With DFT (PBEsol), we obtain for La3PAs2 (space group Immm) an average volume per atom of 27.9 A^3/atom. With r2SCAN+SOC, we obtain for Ta2WB2 (space group P4/mbm) an average volume per atom of 12.2 A^3/atom. Calculations on rhombohedral Pd₂Cr₃V₃ (space group R32) with DFT (r2SCAN) (remark: doubtful) yield an average volume per atom of 13.9 A^3/atom. With PET-MAD-S 1.6 (machine-learned potential), we obtain for tetragonal AgHfGe₂ (space group P4/nmm) an average volume per atom of 17.6 A^3/atom. Calculations on Zr3S5Te (space group P31m) with rVV10 yield an average volume per atom of 25.1 A^3/atom. Calculations on rhombohedral ordered GaSe₀.₅S₀.₅ (space group R3m) with SevenNet-l3i5+D3(BJ) (machine-learned potential) yield an average volume per atom of 23.1 A^3/atom. Calculations on tetragonal Ir₃Co₅Ti₈ (space group I4/mmm) with PET-OMat-S (machine-learned potential) yield an average volume per atom of 14.1 A^3/atom. In the lab, SnS (Pnma) shows a volume of 24.54 Å³/atom (diffraction). With PET-OMAD-S (machine-learned potential), we obtain for tetragonal SnS (space group I4/m) an average volume per atom of 28.6 A^3/atom.